CuCaAs2 (space group Pnma) | r2SCAN | cell volume per atom: 19.9 Å³ per atom
NaCl-type yttrium monosulfide | r2SCAN | cell volume per atom: 21.1 Å³ per atom [measured: volume 20.65 Å³/atom (diffraction)]
GaIr2Ca2 (space group Immm) | r2SCAN | cell volume per atom: 20.4 Å³ per atom
Sr2Ca2In2N (space group I41/amd) | r2SCAN | cell volume per atom: 27.5 Å³ per atom
Ca5Co3Si4O16 (space group P-1) | r2SCAN+U | cell volume per atom: 12.6 Å³ per atom
Zr3LiN4 (space group I4/mmm) | r2SCAN | cell volume per atom: 11.6 Å³ per atom
RuGaSr2O6 (space group C2/m) | r2SCAN | cell volume per atom: 11.9 Å³ per atom
ScNiZn (space group Cmcm) | r2SCAN | cell volume per atom: 15.2 Å³ per atom